[DFT-r2SCAN] W6Co5Al2 [C2/m]: mean atomic volume = 13.1 Å3/atom
[DFT-r2SCAN] TiRu2O6 [P21/c]: mean atomic volume = 10.5 Å3/atom
[DFT-r2SCAN] strontium lanthanum tungsten nitride (Sr3LaWN5) [P2_1/c, #14]: mean atomic volume = 18.4 Å3/atom
[DFT-r2SCAN] strontium cobalt ruthenium silicide (Sr6CoRuSi) [Cmcm, #63]: mean atomic volume = 40.2 Å3/atom
[DFT-r2SCAN] orthorhombic TiNiSi [Pnma]: mean atomic volume = 13.0 Å3/atom; vs expt.: volume = 13.19 Å³/atom (diffraction)
[DFT-r2SCAN] CuZn2GaS4 [I-4]: mean atomic volume = 19.1 Å3/atom; vs expt.: CuZn2GaS4 (I-42m): volume = 19.03 Å³/atom (299 K, diffraction)
[r2SCAN+rVV10] yttrium copper arsenide (Y2Cu3As4) [P4/nmm, #129]: mean atomic volume = 17.8 Å3/atom
[r2SCAN+U] iron(II) molybdate [P-1, #2]: mean atomic volume = 10.9 Å3/atom
[DFT-r2SCAN] intermetallic WTc2Co9 [P-3m1, #164], spin-paired calculation: mean atomic volume = 11.1 Å3/atom
[DFT-r2SCAN] zirconium lead silicide (Zr5Pb3Si) [P6_3/mcm, #193]: mean atomic volume = 22.0 Å3/atom
[r2SCAN+rVV10] lanthanum chromium arsenide (LaCr3As3) [P6_3/mmc, #194]: mean atomic volume = 21.1 Å3/atom
[r2SCAN+rVV10] ZrSiSe4 [P2/m, #10]: mean atomic volume = 25.8 Å3/atom
[r2SCAN+rVV10] SbAsSe4 [C2, #5]: mean atomic volume = 26.9 Å3/atom
[DFT-r2SCAN] tungsten copper silicide (WCuSi2) [I4/mmm, #139]: mean atomic volume = 13.1 Å3/atom
[HSEsol] Cu3LiSiTe4 [P222_1, #17]: mean atomic volume = 23.3 Å3/atom
[DFT-r2SCAN] Ni2Pd6Sb [Immm]: mean atomic volume = 14.7 Å3/atom
[r2SCAN+rVV10] Au2MoO4(CO2) [P-1]: mean atomic volume = 14.3 Å3/atom
[r2SCAN+rVV10] ScCa2AsS2 [I4/mmm, #139]: mean atomic volume = 21.9 Å3/atom
[r2SCAN+rVV10] VTi2SiP5 [Pmn2_1, #31]: mean atomic volume = 13.7 Å3/atom
[r2SCAN+rVV10] Zn3TeSe2O4 [P2_1, #4]: mean atomic volume = 17.0 Å3/atom
[r2SCANh] magnesium aluminum hydride (MgAlH5) [P2_1/c, #14]: mean atomic volume = 9.2 Å3/atom
[r2SCAN+rVV10] diindium triselenide [Cc, #9], spin-paired calculation: mean atomic volume = 29.1 Å3/atom; vs expt.: In2Se3 (R-3m): volume = 27.85 Å³/atom (diffraction)
[SCAN] Be3B14 [R3m]: mean atomic volume = 7.1 Å3/atom
[r2SCAN+rVV10] Mg2BiSe3F [P2_1/m, #11]: mean atomic volume = 24.9 Å3/atom